Simulation summary

compound & symmetry & functional & result & experiment \\
\hline
B19 AuCd & - & r2SCAN+rVV10 & average volume per atom 18.4 Å³/atom & volume = 18.27 Å³/atom (diffraction) \\
mercuric molybdate & Pmn2₁, #31 & DD-r2SCANH with spin-orbit coupling & minimum direct energy gap less the fundamental gap with the dielectric-dependent hybrid DD-r²SCANH 0.56 eV & - \\
SrMgGa₃ & I4̄m2, #119 & r2SCAN, from the optical spectrum & intraband plasma frequency 4.50 eV & - \\
ZrOSe & R3̄m, #166 & DD-r2SCANH with spin-orbit coupling & computed bandgap energy 2.15 eV & - \\
PbSnTe₄ & P3m1, #156 & r2SCAN+rVV10 & net spin moment 0.00 μ_B/atom & - \\
V2GaAl5 & P4/mmm & DFT (r2SCAN) & E_form -0.32 eV per atom & - \\
NaMgSeCl & Pmc2₁, #26 & DFT (r2SCAN) & net spin moment 0.00 μ_B/atom & - \\
NH₄SnCl₃ & Pnma, #62 & r2SCAN+rVV10 & average volume per atom 16.0 Å³/atom & - \\